DFT results

1. Ti2Sm2O5S2 [I4/mmm]: revPBE+D3 volume 15 Å³ per atom [observed: volume = 15.22 Å³/atom (diffraction)]
2. Mo4GaS8 [F-43m], structure relaxed at the r²SCAN level: PBEsol with its own U and V spin moment of Mo 0.59 μB
3. scheelite-type BaMoO4 [I41/a], on the r2SCAN structure: diffusion Monte Carlo cohesive energy 5.71 eV per atom
4. ZrAu2 [I4/mmm]: optB88-vdW energy of formation -0.6 eV per atom